Crystal & Symmetry & Case & measured & Functional & Remark & Result \\
\hline
spinel CdFe2O4 & Fd-3m & - & formation enthalpy = -1065 kJ/mol, or -1.5769 eV/atom (298 K) & DFT-PBE & - & ΔE_f -1.1 eV atom⁻¹ \\
Cu2ZnSiS4 & Pmn21 & - & volume = 18.26 Å³/atom (296 K, diffraction) & AM05 & - & average volume per atom 18 A^3/atom \\
Cu12Sb4S13 & I-43m & - & a = 10.329 Å (X-ray diffraction) & MS2 & - & unit-cell parameter a 10.269 Å \\
lakargiite (CaZrO3) & - & - & a = 4.02 Å (perovskite, on the paper's own axes) & HSEsol & - & unit-cell parameter a 5.718 Å; b 7.942 Å; lattice constant c 5.532 Å \\
Pb2VO2(SeO3)2Cl & P21 & - & - & DFT-PBEsol & - & ΔE_f -1.4 eV atom⁻¹ \\
cubic Laves phase CeAl2 & - & - & - & AM05 & - & magnetization M 0.3 μB per atom \\
YbPO4 & I41/amd & - & formation enthalpy = -1937 kJ/mol (powder, 298 K, oxide-melt drop solution calorimetry) & optB88-vdW & - & ΔE_f -2.9 eV atom⁻¹ \\
Ga4SnSe7 & Pc & after r2SCAN+rVV10 structural relaxation & band gap = 2.55 eV & PBE0 & - & calculated electronic band gap 3.3 eV \\
Nb4AlC3 & P63/mmc & - & - & PBE+D3 & - & elastic tensor component C33 365 GPa; elastic tensor component C44 177 GPa; elastic tensor component C66 158 GPa \\
CsHoZnTe3 & Cmcm & on the r2SCAN+rVV10 structure & band gap = 2.12 eV (approximate value) & PBE0 & 4f levels left out & calculated electronic band gap 2.7 eV \\
honeycomb Na2IrO3 & - & - & - & r2SCAN+rVV10 & without LO-TO splitting & highest-frequency Γ mode without LO–TO splitting 577 cm^-1 \\
CsTbCdSe3 & Cmcm & - & volume = 31.23 Å³/atom (153 K, diffraction) & DFT-PBEsol & - & average volume per atom 31 A^3/atom \\
NaYbS2 & R-3m & - & - & revTPSS & - & spin moment per Yb atom 0.65 μ_B \\
GaF3 & R-3c & on the r2SCAN structure & band gap = 9.8 eV & TASK & - & calculated electronic band gap 7.9 eV \\
Bi3O4Cl & C2/c & - & - & rev-vdW-DF2 & - & unit-cell parameter a 19.323 Å; b 5.703 Å; lattice constant c 5.713 Å; β 106.96 deg \\
matlockite-type BiOI & - & - & - & rev-vdW-DF2 & - & ΔE_f -1.0 eV atom⁻¹ \\
alpha-TiPt & - & - & a = 4.592, b = 2.761, c = 4.838 Å (powder, on the paper's own axes) & OFR2 & - & unit-cell parameter a 4.590 Å; b 2.745 Å; lattice constant c 4.827 Å \\
α-GdC2 & - & - & - & r2SCANh & in its own antiferromagnetic order & magnetization M 0.0 μB per atom \\
B2 NiGa & Pm-3m & - & a = 2.886 Å (B2) & HSE06+D3 & - & unit-cell parameter a 2.841 Å \\
GdFeO3 & Pnma & - & - & DFT-PBE & - & spin moment per Gd atom 6.79 μ_B; spin moment per Fe atom 3.54 μ_B \\
CsYCdSe3 & Cmcm & - & optical gap = 2.54 eV (for light along the 11.1 Å axis, at an unstated temperature, by optical absorption, on a single crystal) & HSEsol & - & calculated minimum direct energy gap 3.07 eV \\
delta-MoN & P63mc & - & volume = 10.01 Å³/atom (diffraction) & RPBE & - & average volume per atom 10 A^3/atom \\
A15 Cr3Ir & - & - & - & DFT-PBE & - & ΔE_f -0.1 eV atom⁻¹ \\
Fe3Si & Fm-3m & - & Debye temperature = 477 K & optB86b-vdW & - & longitudinal sound velocity 6.98 km/s; transverse sound velocity 3.70 km/s; Debye temperature 549 K \\
seligmannite PbCuAsS3 & - & - & band gap = 1.31 eV (orthorhombic) & BEEF-vdW & - & calculated minimum direct energy gap 0.90 eV \\
CuAs2O4 & P42/mbc & - & highest zone-centre phonon = 806.4 cm⁻¹ (tetragonal trippkeite (schafarzikite type), 295 K, Raman spectroscopy) & vdW-DF3-opt2 & without LO-TO splitting & highest-frequency Γ mode without LO–TO splitting 733 cm^-1 \\
Mg7Si4O14(OH)2 & C2 & - & - & optB86b-vdW & - & unit-cell parameter a 10.247 Å; b 11.658 Å; lattice constant c 5.696 Å; β 126.47 deg \\
AlB2-type MgB2 & P6/mmm & - & shear modulus = 115.6 GPa (polycrystal, 295 K, resonant ultrasound spectroscopy), Young's modulus = 273.5 GPa (ceramic, resonant ultrasound spectroscopy), Poisson's ratio = 0.181 (ceramic, resonant ultrasound spectroscopy) & LAK & - & rigidity modulus μ of the isotropic aggregate 132 GPa; effective isotropic Young modulus Y 311 GPa; Poisson's ratio of a randomly oriented polycrystal 0.173; elastic tensor component C11 461 GPa; elastic tensor component C12 54.3 GPa; elastic tensor component C13 38.2 GPa \\
C14 ScFe2 & P63/mmc & - & a = 4.954, c = 8.104 Å (powder, energy-dispersive XRD at zero pressure) & optB86b-vdW & - & unit-cell parameter a 4.852 Å; lattice constant c 7.967 Å \\
Li2WO4-I & - & - & - & HSE06, corrected for spin-orbit coupling & - & calculated minimum direct energy gap 6.91 eV \\
Bi2Mo2O9 & P21/c & - & - & revPBE & the highest polar mode's & Γ-point TO mode frequency 913 cm^-1 \\
GaMo4S8 & F-43m & - & - & PBE0 & - & calculated electronic band gap 1.6 eV \\